Computed values

* In2GaSb2As (P3m1): DFT (PBEsol) density 5.601 g/cm3, nearest-neighbor distance averaged over all atoms 2.669 angstrom, unit-cell parameter a 4.401 angstrom, c-axis lattice parameter 21.84 angstrom, average of the 4 shortest interatomic distances from the Sb site 2.750 angstrom
* Pt3Zn3Sb2 (Pmm2): optB88-vdW (remark: doubtful: it relaxed to a cell whose proportions differ from the given one's by over 8%) D(E) averaged from about 0.2 eV below to about 0.2 eV above EF 0.368 states/eV per atom
* AsSbSeTe2 (R3m): MACE-MPA-0+D3(BJ) (machine-learned potential) mean atomic volume 27.8 Å^3/atom
* CO2 (I-42d): r2SCANh calculated minimum direct energy gap 9.929 eV
* ordered In0.5Al1.5O3 (Cm), ε_biax = +1.6% in the (010) plane: DFT (r2SCAN) mean atomic volume 10.8 Å^3/atom
* KFeF3 (Pm-3m): DFT (PBEsol) (remark: not the ground state) max. atomic spin moment ms 3.288 μ_B [observed: ordered moment 4.42 μB (for Fe)]
* HfMoCN (R3m): SCAN (remark: doubtful: it includes the strain energy of another functional's geometry) ΔHf -0.86 eV atom⁻¹
* InAlSb2 (P3m1), +2.4% biaxial strain in the (0001) plane: SevenNet-0 (machine-learned potential) mean atomic volume 34.1 Å^3/atom
* HfWTi3C5 (R3m): PET-OMAD-S (machine-learned potential) K0 258 GPa
* Li2VNbO6 (R3): DFT (LDA) calculated VBM–CBM gap 2.45 eV
* Pd3Ni3GeSi2 (Pm): DFT (PBEsol) D(E) averaged from about 0.2 eV below to about 0.2 eV above EF 0.247 states/eV per atom
* MnPdTe2 (P-3m1), -1% uniaxial strain along [0001]: DFT (LDA) D(E) averaged from about 0.2 eV below to about 0.2 eV above EF 0.557 states/eV per atom, spin polarization ratio near the Fermi energy 7.21 %, max. atomic spin moment ms 3.606 μ_B